First-principles data

CdHgZnTe3 (Imm2, No. 44); HSE06@PBE (remark: doubtful: differences from other cells or methods may come from unequal k-meshes, smearings or other settings); theoretical band-gap energy: 1.06 eV
MgGaAlO4 (Imma); DFT-PBEsol; a-axis length: 5.780 Å; unit cell dimension b: 5.858 Å; c: 8.255 Å; density: 4.396 g/cm^3; mean NN distance: 1.941 Å; smallest first-neighbour distance of aluminum: 1.923 Å
CdZn3O4 (Cm, No. 8); DFT-PBE; theoretical band-gap energy: 0.32 eV; vs measured: CdZn3O4 (alloy, P63mc): band gap 2.46 eV (film, near-band-edge luminescence)
Mg3PAs (Pmm2), +1.5% biaxial strain in the (010) plane; DFT-PBEsol; cell volume per atom: 23.2 A^3/atom
Ni3GeSi2 (P21/m, No. 11); DFT-PBEsol; cell volume per atom: 11.8 A^3/atom
SiGe3N4O2 (P1, No. 1), uniaxially strained by +1.6% along [010], zero transverse strain; DFT-PBE; total energy per atom referenced to zero strain: 1.846 meV per atom; uniaxial stress σ (positive in tension): 2.996 GPa
Cd4Zn4STe7 (Cm, No. 8), -1% biaxial strain parallel to (100); MACE-MPA-0+D3(BJ) (machine-learned potential); total energy per atom referenced to zero strain: 0.992 meV per atom; mean biaxial stress (tension positive): -0.534 GPa
Y3Sc4GaN8 (Pmmm, No. 47), uniaxially strained by +2% along [100], zero transverse strain; DFT-PBEsol; total energy per atom referenced to zero strain: 5.468 meV per atom; uniaxial stress σ (positive in tension): 7.017 GPa
RbK2VF7 (P4/mbm, No. 127); PBE+U; net magnetic moment μ: 0.09 μB per atom
Pb2SeTe (R-3m, No. 166); DFT-PBE; cell volume per atom: 32.4 A^3/atom
KAsO2 (R-3m, No. 166); SevenNet-0 (machine-learned potential); frequency of the lowest Γ-point optical mode (negative values denote imaginary frequencies): -301.4 cm⁻¹
InAl2N3 (P3m1, No. 156); DFT-PBE (remark: doubtful); one-third of the trace of the high-frequency dielectric tensor: 5.771
HgZnSeTe (R3m); PBE+D3(BJ) (remark: doubtful); modulus of rigidity (Hill average): 12.77 GPa; E_VRH: 35.10 GPa; elastic stiffness constant C11: 62.93 GPa; elastic stiffness constant C12: 37.43 GPa; elastic stiffness constant C13: 34.25 GPa; elastic stiffness constant C33: 82.89 GPa
SiSe2 (P-3m1); r²SCAN+D3(BJ); theoretical band-gap energy: 0.72 eV; vs measured: SiSe2 (phase not stated): band gap 2.4 eV
Ti2CN (Pmmn, No. 59), uniaxially strained by +1.6% along [100], zero transverse strain; DFT-PBEsol; mean NN distance: 2.121 Å; smallest first-neighbour distance of nitrogen: 2.123 Å; longest N–neighbour distance in the first coordination sphere: 2.158 Å
Nb2VRe (P2/m, No. 10); DFT-PBEsol; N(E) within ~0.2 eV of E_F: 0.748 states/eV per atom; average electron speed at the Fermi level: 5.109 10⁵ m/s
Fe5CoPtCu (P4/mmm); DFT-PBEsol; formation energy: 0.03 eV per atom
Sc5AlN6 (C2/m); PET-OMat-S (machine-learned potential); cell volume per atom: 11.1 A^3/atom
Sr2MgWO6 (I4/m, No. 87); LDA+U; theoretical minimum vertical band gap: 3.110 eV; vs measured: optical gap 3.6 eV (onset of absorption, approximate)
cubic LaAlO3 (Pm-3m, No. 221), +1% biaxial strain parallel to (111); PBE+D4; effective mass of electrons: 0.57 m₀
trirutile-type NiTa2O6, ISPIN = 1; DFT (LDA); a-axis length: 4.660 Å; c: 8.936 Å; density: 8.841 g/cm^3; mean NN distance: 1.979 Å; vs measured: NiTa2O6 (trirutile, P42/mnm): a = 4.7, c = 9.1 Å
Cu (Im-3m), at 9 GPa; GFN1-xTB (tight binding); cell volume per atom: 12.8 A^3/atom; vs measured: Cu (Fm-3m) at ambient pressure: volume 11.81 Å³/atom (diffraction)
Na3AsTe4 (P-421c, No. 114); DFT-PBE; N(E) within ~0.4 eV of E_F: 0.265 states/eV per atom
HgV2P4O14 (P-1, No. 2); PBEsol+U; net magnetic moment μ: 0.19 μB per atom
ZnGeO2 (P4/nmm, No. 129); MACE-MPA-0 (machine-learned potential) (remark: doubtful: it includes the strain energy of another functional's geometry); formation energy: -1.16 eV per atom
TiSnO (P3m1, No. 156); DFT-r2SCAN; N(E) within ~0.2 eV of E_F: 0.421 states/eV per atom; average electron speed at the Fermi level: 4.507 10⁵ m/s
W4Se7Te (P3m1, No. 156), -2.4% biaxial strain parallel to (0001); PET-MAD-S 1.6+D3(BJ) (machine-learned potential); cell volume per atom: 20.5 A^3/atom
Ti2NBr (P-6m2, No. 187); DFT-PBE (remark: without LO-TO splitting); highest optical phonon frequency at Γ: 392 cm⁻¹
Nb3Zn (Pmm2, No. 25); vdW-DF-cx (remark: doubtful); average electron speed at the Fermi level: 3.029 10⁵ m/s
MgGeN2 (P3m1, No. 156); DFT-PBE (remark: without LO-TO splitting); highest optical phonon frequency at Γ: 790 cm⁻¹
K2RuCl3Br3 (R3m, No. 160), biaxially strained by +3% in the (0001) plane, cell otherwise fixed; revPBE; N(E) within ~0.2 eV of E_F: 0.686 states/eV per atom; spin polarization near the Fermi level: -100 %; largest single-site spin moment (m_max): 1.450 μB
VWO5 (I4mm, No. 107); DFT-PBE; cell volume per atom: 16.9 A^3/atom